DFT results

Zn3FeSc4 (P4/mmm) was studied in DFT-PBEsol, where its lattice constant a equals 3.200 Å, its lattice constant c equals 13.34 Å, its density equals 5.248 g/cm³ and its mean distance to the nearest neighbour equals 2.786 Å.
Within SevenNet-0 (machine-learned potential), Ag3POSe3 (Cm) is found to have a shear modulus (Hill average) of 6.90 GPa, a Young's modulus (Hill average) of 18.98 GPa, a Poisson's ratio (Hill average) of 0.375, a longitudinal speed of sound in a polycrystal of 2.554 km/s, a transverse speed of sound in a polycrystal of 1.143 km/s and an elastic Debye temperature of 133.3 K.
Within DFT-PBEsol, PbInScCl6 (P312) is found to have a volume of 30.6 Å³/atom.
Within DFT (r2SCAN), Ag6AsPS8 (Pm) is found to have an electron effective mass of 0.24 m_e.
MgPbSSe (P-6m2) (+1.6% biaxial strain in the (0001) plane, other dimensions held) was studied in PET-MAD-S 1.6+D3(BJ) (machine-learned potential), where its energy relative to the unstrained cell equals 4.684 meV/atom and its mean in-plane stress, positive in tension equals 1.964 GPa.
Within MN12-SX, 2H-WTe2 (P63/mmc) (uniaxial strain ε = +1.5% along [11-20]) is found to have a calculated smallest direct gap of 1.281 eV and a median energy of the optical transitions of 3.933 eV.
Al4CuNiRh2 (Amm2) (20 GPa) was studied in DFT (r2SCAN), where its volume equals 11.7 Å³/atom.
Within DFT-PBEsol, gamma-MnO2 (C2/m) (remark: not the ground state) is found to have a magnetic moment of 1.00 μB/atom.
AlGa5P2Sb4 (C2) was studied in DFT-PBEsol, where its calculated smallest direct gap equals 0.546 eV.
Within PET-MAD-S 1.6 (machine-learned potential), Al3Zr2 (Fdd2) (-2% equibiaxial strain in (001)) is found to have a volume of 18.1 Å³/atom.
SnCoAg2S4 (I-4) was studied in PET-OMat-S (machine-learned potential), where its bulk modulus equals 62 GPa.
Within DFT-PBEsol, KInCl3 (R3) is found to have an elastic Debye temperature of 156.9 K.
Within r2SCAN+rVV10, HfZr2NbSe8 (P2/m) is found to have a density of states within about 0.4 eV of the Fermi level of 0.298 states/eV per atom.
HgCs2Se2 (C2/m) (-1.2% equibiaxial strain in (001)) was studied in DFT-PBEsol, where its hole mass (harmonic mean over directions) equals 0.737 m_e, its energy relative to the unstrained cell equals 0.956 meV/atom and its mean in-plane stress, positive in tension equals -0.280 GPa.
LaPS (Pnma) was studied in DFT-PBEsol (remark: doubtful: the gap is so narrow that the bands may be inverted), where its electron effective mass equals 0.32 m_e.
BaCa3Se4 (I4/mmm) was studied in PBEsol+D3 (remark: doubtful: it includes the strain energy of another functional's geometry), where its formation energy equals -2.12 eV/atom.
Within EAM (force field), MoTi2Zr (P4/mmm) (remark: doubtful: it relaxed to a cell whose proportions differ from the given one's by over 8%) is found to have a volume of 17.8 Å³/atom.
ordered PbMg3Se2Te1.5S0.5 (Fmm2) (-2% equibiaxial strain in (001)) was studied in DFT-PBEsol (remark: doubtful), where its hole mass (harmonic mean over directions) equals 1.901 m_e.
YRu2GeSi (I4mm) was studied in DFT (LDA), where its calculated band gap equals 0.00 eV.
Within r2SCAN+rVV10, Ba6InAu (I4/mmm) is found to have a calculated band gap of 0.00 eV.
PtPd2CoTe6 (R-3) (0.5 GPa) was studied in HSE12s (remark: doubtful), where its density of states within about 0.2 eV of the Fermi level equals 0.336 states/eV per atom.
TaCsI3 (P63/mmc) was studied in DFT-PBEsol (remark: doubtful: the k-mesh, or the interpolation on it, may be too coarse), where its density of states within about 0.2 eV of the Fermi level equals 0.378 states/eV per atom.
Within DFT-PBEsol, dolomite-type MgCdC2O6 (R-3) is found to have an elastic constant C33 of 123.9 GPa, an elastic constant C44 of 42.24 GPa, a Poisson's ratio (Hill average) of 0.304, a longitudinal speed of sound in a polycrystal of 6.518 km/s, a transverse speed of sound in a polycrystal of 3.458 km/s and an elastic Debye temperature of 528.8 K.
CoKO2 (P63/mmc) was studied in DFT (r2SCAN), where its volume equals 11.0 Å³/atom. As measured, CoKO2 (P4/nmm) has a volume of 14.36 Å³/atom (diffraction).
Within rSCAN, K2LiRhF6 (Fm-3m) is found to have a calculated band gap of 2.43 eV.
Be2SrK2F8 (R-3m) was studied in hybrid DFT (HSE06), where its lattice constant a equals 5.442 Å, its lattice constant c equals 20.57 Å, its density equals 3.171 g/cm³ and its mean distance to the nearest neighbour equals 1.780 Å.
Hg2Mg2SeTe3 (P3m1) was studied in DFT-PBEsol, where its formation energy equals -0.48 eV/atom.
Within DFT (r2SCAN), RhNaAs (P213) is found to have a volume of 21.8 Å³/atom.
K2BaMnV2O8 (P-3m1) was studied in DFT (r2SCAN), where its electron effective mass equals 1.90 m_e.
PtPd2Ni6 (C2/m) was studied in MACE-MPA-0 (machine-learned potential) (remark: without LO-TO splitting), where its highest zone-center phonon equals 232 cm-1.
Within vdW-DF2, Mo2SbTe3 (P-3m1) (remark: doubtful: it includes the strain energy of another functional's geometry) is found to have a formation energy of 0.49 eV/atom.
Within DFT (r2SCAN), SnCd2PbS4 (Pmmm) is found to have a volume of 22.9 Å³/atom.